Simulation summary

YI3 (C2/m)
functional: LDA
cell volume per atom: 39.4 Å3/atom
expt.: YI3 (R-3): volume 42.23 Å³/atom (293 K, diffraction)

hcp Cu
functional: GFN1-xTB (tight binding)
cell volume per atom: 14.0 Å3/atom
expt.: Cu (Fm-3m): volume 11.60 Å³/atom (diffraction)

GePbCSn (P-4m2), under biaxial strain of -2.4% in the (001) plane
functional: PBE+D3(BJ)
cell volume per atom: 23.5 Å3/atom

NaAsSe2 (R-3m)
functional: PBE+D3(BJ)
cell volume per atom: 22.4 Å3/atom
expt.: NaAsSe2 (Pc): volume 25.47 Å³/atom (100 K, diffraction)

beta-Si3N4, +1% uniaxial strain parallel to [0001]
functional: PBEsol
cell volume per atom: 10.6 Å3/atom
expt.: unstrained Si3N4 (P63/m): volume 10.39 Å³/atom (150 K, diffraction)

YFe2B2 (I4/mmm), under biaxial strain of -3% in the (100) plane
functional: MACE-MPA-0 (machine-learned potential)
cell volume per atom: 11.9 Å3/atom

ZrSi5C3Ge3 (Pm)
functional: revPBE
cell volume per atom: 15.9 Å3/atom

Pb2Ga2Te5 (P-3m1), under biaxial strain of -3% in the (11-20) plane
functional: rev-vdW-DF2
cell volume per atom: 29.5 Å3/atom

OsSb2 (Pnnm)
functional: r²SCAN
cell volume per atom: 21.7 Å3/atom
expt.: volume 20.95 Å³/atom (diffraction)

PbB2SiO6 (R-3)
functional: MACE-MPA-0 (machine-learned potential)
cell volume per atom: 10.6 Å3/atom

MgCu4O5 (P63mc)
functional: SevenNet-l3i5 (machine-learned potential)
remark: doubtful: it relaxed to a cell whose proportions differ from the given one's by over 8%
cell volume per atom: 11.7 Å3/atom

Ag2Cu3InSn2 (Pm), at a pressure of 4.5 GPa
functional: PBE
cell volume per atom: 17.7 Å3/atom